mBJ predicts that BaSr5SO3Te2 (Cm) has a theoretical E_gap of 2.15 eV. BEEF-vdW predicts that Rh2ZnAl (P4/mmm) has a formation energy from the elements of -0.80 eV atom⁻¹. DFT (PBEsol) predicts that Rb₃CuI₂ (Immm, No. 71) (+1.5% biaxial strain in the (001) plane) (remark: without LO-TO splitting) has a top zone-centre optical mode of 78 cm⁻¹. DFT (PBEsol) gives Ba₃PbSbSe₂Br (Immm, No. 71) (remark: doubtful: the cell and its end members may not have kept one structure) an E_mix (ref. Ba₄SbSe₂Br and Pb₄SbSe₂Br, both I4/mmm) of 8.471 meV per atom. DFT (PBEsol) predicts that BaCa₃S₄ (Cmmm, No. 65) (+1.5% shear strain between [001] and [100]) has an ε_s of 14.0. PET-MAD-S 1.6+D3(BJ) (machine-learned potential) gives ZrTi₃F₈ (R3m, No. 160) a V/N of 12.3 Å3/atom. r²SCAN+rVV10 predicts that Cs2Ga2As2O (C2/m) has a formation energy from the elements of -1.02 eV atom⁻¹. DFT (PBEsol) predicts that BeCd4SeTe4 (R3m) has a reciprocal of the direction-averaged inverse hole effective mass of 0.196 m_e. DFT (PBEsol) gives Cd4Hg3S6Se (R3m) (at 1 GPa) a V/N of 25.0 Å3/atom. HSE06 hybrid DFT gives FeRhSi2 (P4/mmm) an electronic DOS in a window of about ±0.2 eV centered on the Fermi energy of 0.263 states/eV per atom, a spin polarization near E_F of 25.05 %, a Hill-averaged shear modulus G_H of 40.47 GPa, a Young's modulus E in the Hill approximation of 113.9 GPa, an elastic constant C11 of 245.0 GPa and an elastic constant C12 of 208.0 GPa. r2SCAN meta-GGA predicts that HfMnPtRh (F-43m, No. 216) has a V/N of 16.2 Å3/atom. rVV10 gives nitrogen (N) (P6₃/mmc, No. 194) (at 1.5 GPa) (remark: without LO-TO splitting) a top zone-centre optical mode of 2420 cm⁻¹. In experiments on N2 (Pa-3) at ambient pressure, the highest zone-centre phonon is 2328 cm⁻¹ (Raman). HSEsol gives YScGa (P4/nmm, No. 129) an electronic DOS in a window of about ±0.2 eV centered on the Fermi energy of 0.732 states/eV per atom, a Hill-averaged shear modulus G_H of 42.19 GPa, a Young's modulus E in the Hill approximation of 105.3 GPa, an elastic constant C11 of 98.63 GPa, an elastic constant C12 of 65.06 GPa and an elastic constant C13 of 37.69 GPa. mBEEF predicts that HgGaS₂ (I4/mcm, No. 140) (on the lattice of InGaS2) has an electronic DOS in a window of about ±0.2 eV centered on the Fermi energy of 0.319 states/eV per atom. r2SCAN meta-GGA predicts that chalcopyrite lithium indium diselenide has a minimum optical phonon frequency ω_min at the Γ point (imaginary modes negative) of 65.16 cm⁻¹, an average high-frequency dielectric constant of 5.335, a direction-averaged n(0) of 2.310 and a birefringence Δn (n_e − n_o) of 0.076. When LiInSe2 (Pna21) is measured, the refractive index is 2.2977 (single crystal, at 1000 nm, least principal value, as-grown crystal, n_X). PET-OMAD-S (machine-learned potential) gives PdTe₃Se₂ (P2/m, No. 10) a V/N of 25.9 Å3/atom. OFR2 predicts that ZrTi₂PdO (I4/mcm, No. 140) (remark: doubtful: it includes the strain energy of another functional's geometry) has a formation energy from the elements of -1.40 eV atom⁻¹. r2SCAN meta-GGA predicts that YCd2AsO6 (R3) (remark: without LO-TO splitting) has a top zone-centre optical mode of 739 cm⁻¹. mBEEF predicts that A15 Mo₃Al has a formation energy from the elements of -0.26 eV atom⁻¹. PET-OMat-S (machine-learned potential) gives CsKWO₂F₄ (Cm, No. 8) (+3% biaxial strain in the (001) plane) (remark: doubtful: it relaxed to a cell whose proportions differ from the given one's by over 8%) a ΔE vs. the undeformed cell of 3.744 meV per atom and an average in-plane stress (tensile positive) of 0.822 GPa. HSE06 hybrid DFT gives YbPdCu₄ (F-43m, No. 216) (remark: doubtful) an electronic DOS in a window of about ±0.2 eV centered on the Fermi energy of 0.220 states/eV per atom. DFT (PBEsol) gives Rb₃YCl₆ (R-3, No. 148) (remark: doubtful) a reciprocal of the direction-averaged inverse hole effective mass of 4.243 m_e. DFT (PBEsol) predicts that Be2ZnSe3 (Cc) (+1.2% biaxial strain in the (001) plane) has a minimum optical phonon frequency ω_min at the Γ point (imaginary modes negative) of 73.90 cm⁻¹, an average high-frequency dielectric constant of 6.520 and a direction-averaged n(0) of 2.553. r2SCAN meta-GGA gives SrGaB2O6 (R-3) a unit-cell edge length a of 4.856 Å, a c of 16.64 Å, a mass density of 4.032 g cm⁻³, an average nearest-neighbor distance of 1.545 Å, a shortest Ga–X distance (X in the first shell) of 1.973 Å and a first-shell Ga bond distance (max.) of 1.973 Å.